Computed values

* Y4BBr6 (space group C2/c): r2SCAN+rVV10 cell volume per atom 28 Å^3/atom [measured: volume = 27.70 Å³/atom (diffraction)]
* Sr2AuGe2 (space group C2/m): r²SCAN cell volume per atom 27 Å^3/atom
* La2SnSi2 (space group P4/mbm): r²SCAN cell volume per atom 26 Å^3/atom
* C12H18Fe3N4O18 (space group P-1): r2SCAN+U+rVV10 cell volume per atom 9 Å^3/atom
* Mg3In11 (space group Immm): r²SCAN cell volume per atom 26 Å^3/atom
* Sr2YBiO6 (space group Pn-3): r²SCAN cell volume per atom 15 Å^3/atom
* FeTiTe2 (space group Pmna): r2SCAN+rVV10 cell volume per atom 24 Å^3/atom
* Ac2NHTe (space group I-4m2): r²SCAN cell volume per atom 24 Å^3/atom
* Na2MnHfS4 (space group P2/m): r²SCAN cell volume per atom 20 Å^3/atom
* BaMg (space group Imma): r²SCAN cell volume per atom 41 Å^3/atom
* Y5PtBi2 (space group Pnma): r2SCAN+rVV10 cell volume per atom 28 Å^3/atom
* tungsten pentachloride (WCl5) (space group C2/m): r2SCAN+U+rVV10 cell volume per atom 25 Å^3/atom